## PtPd₂Ni₄ in R3m, rhombohedral, FM state
DFT-PBEsol results
volume per atom: 12.5 Å³ per atom

## Sn₂SeO₅ in P4̄2₁c, tetragonal, lattice parameters set to Sn₂SO₅ values
LAK results
calculated bandgap energy: 3.14 eV

## KNbO₃ in Pm3̄m, cubic, under 16 GPa pressure
MVS results
remark: doubtful
direction-averaged hole mass m_h (harmonic mean): 1.360 m₀

## delta-WN in P-6m2
DFT (LDA) results
volume per atom: 9.9 Å³ per atom
experimental value: volume 10.23 Å³/atom (diffraction)

## CaSi₄O₄ in I4₁/amd, tetragonal
DFT-PBEsol results
remark: doubtful
electron band mass: 1.02 m₀

## Nb3Ir in Pm-3n
LAK results
formation energy per atom: -0.55 eV per atom

## Fe₃PtNi₁₂ in P4/mmm, tetragonal
DFT-PBEsol results
electronic density of states near the Fermi level (within about 0.4 eV): 1.011 states/eV per atom
spin polarization around the Fermi energy: -50.50 %
G_Hill: 106.1 GPa
E_VRH: 275.7 GPa
C11: 316.9 GPa
C12: 186.6 GPa

## InBPSb in P222₁, orthorhombic
DFT-r2SCAN results
volume per atom: 21.4 Å³ per atom

## NbMo₂Se₄Te₂ in P3m1, trigonal
DFT (LDA) results
electronic density of states near the Fermi level (within about 0.2 eV): 0.398 states/eV per atom

## Pb2SnTiO6 in P4/mmm
rSCAN results
volume per atom: 12.8 Å³ per atom

## Sc5Ga3N8 in C222
DFT-HSE06 results
mass density: 5.295 g/cc
mean NN distance: 2.143 angstrom
a-axis length: 6.286 angstrom
unit cell dimension b: 8.664 angstrom
unit-cell parameter c: 6.288 angstrom

## SrLaAgSe₃ in C2/m, monoclinic, (010)-plane biaxial strain: -0.75%
DFT-HSE06 results
calculated direct band gap: 1.781 eV
elastic strain energy: 0.911 meV atom⁻¹
⟨σ_∥⟩ (tension positive): -0.651 GPa

## BaLaMn₂S₅ in P4/mmm, tetragonal
OFR2 results
remark: doubtful: it includes the strain energy of another functional's geometry
formation energy per atom: -1.57 eV per atom

## Hf4AlC2As in P-6m2
rMGGAC results
optical reflectivity at a wavelength of 589 nm: 46.65 %
refractive index at a wavelength of 589 nm: 3.000
k (589 nm): 2.548
refractive index at a wavelength of 193 nm: 1.951
k (193 nm): 1.661

## MoPd₄ in I4/mmm, tetragonal
PET-MAD-S 1.6 (machine-learned potential) results
C44: 77.96 GPa
ν_H: 0.342
longitudinal sound velocity v_l (polycrystalline): 4.806 km s⁻¹
transverse elastic wave velocity in the polycrystal: 2.355 km s⁻¹
Debye characteristic temperature from elastic data: 319.8 K

## SbBPAs in R3m, rhombohedral
WC results
volume per atom: 18.6 Å³ per atom

## V₃IrNi₃Si₅ in R3m, rhombohedral
MACE-MPA-0 (machine-learned potential) results
volume per atom: 14.2 Å³ per atom

## Co₂Ge in Pnma, orthorhombic
DFT-PBEsol results
volume per atom: 11.1 Å³ per atom

## CdSbO₂F in P2₁/m, monoclinic, under uniaxial strain of -1% in the [010] direction
HSEsol results
calculated direct band gap: 3.048 eV

## TaPt2Al5 in I4/mmm, on the lattice of TaNi2Al5
HISS results
calculated bandgap energy: 0.00 eV

## ScY₂AlGaN₅ in Cm, monoclinic
PET-OMat-S (machine-learned potential) results
compression modulus: 123 GPa

## Sc₃Sb₂Se in Immm, orthorhombic
DFT-PBEsol results
formation energy per atom: -1.22 eV per atom

## NbMo in C2/m, monoclinic
vdW-DF results
formation energy per atom: -0.11 eV per atom

## CoNi₆Cu₅ in Immm, orthorhombic
DFT-r2SCAN results
volume per atom: 10.9 Å³ per atom

## Zr₃SnSe₂Te₆ in P2/m, monoclinic
r²SCAN+rVV10 results
mass density: 5.954 g/cc
mean NN distance: 2.827 angstrom
a-axis length: 9.615 angstrom
unit cell dimension b: 3.925 angstrom
unit-cell parameter c: 9.737 angstrom
lattice angle β of the conventional cell: 92.95 deg

## ordered PbS₀.₂₅Se₀.₂₅Te₀.₅ in Cmmm, orthorhombic
DFT-PBEsol results
volume per atom: 30.4 Å³ per atom

## RhCo₆Pt in P4/mmm, tetragonal, (100)-plane biaxial strain: -4.5%
r²SCAN-L results
magnetization M: 1.44 μB per atom

## open-framework Si (Si24) in Cmcm, +1.6% uniaxial strain along [001]
DFT-PBEsol results
direction-averaged hole mass m_h (harmonic mean): 0.291 m₀
elastic strain energy: 2.086 meV atom⁻¹
stress along the uniaxial loading direction (positive for tension): 1.945 GPa
experimental value: unstrained Si (Fd-3m): hole mass 0.56 m_e (averaged value)

## Pd4Ag3Al in I4/mmm
DFT-HSE06 results
calculated bandgap energy: 0.00 eV

## C₂₈H₂₂O₂S₄ in P2₁/c, monoclinic, under 2 GPa pressure
r²SCAN+D3(BJ) results
volume per atom: 9.4 Å³ per atom
experimental value: C28H22O2S4 (P21/c) at ambient pressure: volume 10.96 Å³/atom (173 K, diffraction)

## NbMoAl6 in P4/mmm, -4.5% uniaxial strain along [001], other dimensions held
optB88-vdW results
electronic density of states near the Fermi level (within about 0.2 eV): 0.497 states/eV per atom
elastic strain energy: 26.22 meV atom⁻¹
stress along the uniaxial loading direction (positive for tension): -12.64 GPa

## ilmenite-type ZnTiO₃, under uniaxial strain of +0.5% in the [0001] direction
HSE06+BSE results
lowest direct exciton binding energy: 0.420 eV
lowest optically allowed excitonic transition energy: 4.455 eV
index of refraction n at a wavelength of 589 nm accounting for electron-hole attraction: 2.394